First-principles data

Ag2 Ba1 Li1 Mg2 Sb4 Y1 (space group P2$_1$/m) / HSE / calculated band gap 0.43 eV
I6 K3 Sm1 (space group P2$_1$/c) / r²SCAN+rVV10 (remark: 4f levels left out) / calculated band gap 3.76 eV
Hf3 O12 Si1 Ti2 (space group I4$_1$/a) / r²SCAN / formation energy -3.49 eV/atom
AgZnAl4 (space group P63/mmc) / r²SCAN / density 4.88 g/cm³ / energy above competing phases 25 meV/atom / cohesive energy 3.11 eV/atom / states at Fermi level 0.33 per eV per atom
Ir3 Sc1 Si7 (space group R$\bar{3}$c) / r²SCAN / density 8.36 g/cm³ / energy above competing phases -49 meV/atom / cohesive energy 5.99 eV/atom / states at Fermi level 0.04 per eV per atom; vs lab value: density = 8.403 g/cm³ (from lattice constants, X-ray diffraction)
Ir3 Mg1 Ru2 (space group P4/mmm) / r²SCAN / volume 14.3 Å³/atom
K1 O6 Te2 (space group C2/m) / r²SCAN / volume 14.5 Å³/atom; vs lab value: volume = 14.34 Å³/atom (diffraction)
In1 Na2 S4 Sc1 (space group R$\bar{3}$m) / r²SCAN / formation energy -1.56 eV/atom
Tl2SeS (space group P4/mbm), temperature: 300, bands: hse06, carriers: electrons, doping: 19 / AMSET without the carriers' screening of phonons (r²SCAN's bands fitted to HSE06's, with spin-orbit coupling) / mobility of electrons at 300 K by AMSET 60 cm²/(V s) / mobility of electrons at 300 K by AMSET along the second-best axis 51 cm²/(V s) / share of polar phonons in the pure crystal's scattering of electrons at 300 K 100 % / rate at which polar phonons scatter electrons in the pure crystal at 300 K 105.3 per ps / mobility with 10¹⁹ electrons per cm³ at 300 K by AMSET 54 cm²/(V s) / conductivity with 10¹⁹ electrons per cm³ at 300 K by AMSET 87 S/cm
OsAl2 (space group P6222) / r²SCAN / volume 13.8 Å³/atom
(102) La3 N5 Ru1 surface (space group P4/ncc) / r²SCAN+rVV10 / work function 2.46 eV
Al1 Ni4 Zn3 (space group I4/mmm) / r²SCAN / formation energy -0.35 eV/atom
Al1 Ge3 Mo2 (space group C2), gap: HSE06, wavelength: 365, period: 100, width: 30, height: 150 / Meep, on r²SCAN (remark: a lower bound) / wire-grid extinction ratio at 365 nm 67.6 dB
Ge1 H1 Rh1 Sr1 (space group P4/mmm) / r²SCAN / root-mean-square Fermi velocity 4.81 10⁵ m/s / ratio of the middle to the lowest plasma frequency 5.8
Ge2 Li2 Sc1 Y1 (space group P$\bar{4}$m2) / HSE / calculated band gap 0.00 eV
(010) Ba3 Bi1 C4 F3 O12 Rb4 Se1 surface (space group Pmm2) / r²SCAN+rVV10 / surface energy 0.28 J/m2
Ba3 O7 Sn2 (space group I4/mmm), temperature: 300 / Boltzmann equation in PET-MAD, on a structure that the potential relaxed and DFT didn't / share of the lattice thermal conductivity that is tunnelling between modes at 300 K by the Boltzmann equation in a learned potential 5.77 % / share of the heat-carrying phonons' scattering that is by four-phonon collisions at 300 K by the Boltzmann equation in a learned potential 7.0 % / free path beyond which half of the heat is carried at 300 K by the Boltzmann equation in a learned potential 28.7 nm / lattice thermal conductivity along a at 300 K by the Boltzmann equation in a learned potential 6.47 W/(m K) / lattice thermal conductivity along b at 300 K by the Boltzmann equation in a learned potential 6.47 W/(m K) / lattice thermal conductivity along c at 300 K by the Boltzmann equation in a learned potential 3.50 W/(m K)
Ag6 Mg1 Y2 (space group I4/mmm) / r²SCAN / formation energy -0.22 eV/atom
(100) Ba1 Rb1 Sb1 surface (space group F$\bar{4}$3m) / r²SCAN (remark: perhaps lowered by a distortion) / surface energy 0.31 J/m2
As3 Ga1 Ge1 Mg1 (space group Cc) / r²SCAN+rVV10 / net magnetic moment 0.00 μB/atom
yttrium sesquitelluride (Y$_2$Te$_3$) (space group Cmcm) / optB86b-vdW / volume 31.6 Å³/atom
H4 Na2 Pt1 (space group I4/mmm) / r²SCAN / density 4.56 g/cm³ / energy above competing phases -32 meV/atom / cohesive energy 2.90 eV/atom
Na5 Sc3 Se4 (space group P$\bar{3}$m1) / r²SCAN / density 2.82 g/cm³ / energy above competing phases 53 meV/atom / cohesive energy 3.50 eV/atom / states at Fermi level 0.47 per eV per atom
Nb4 O7 Ta6 (space group I4/mmm) / r²SCAN / formation energy -1.79 eV/atom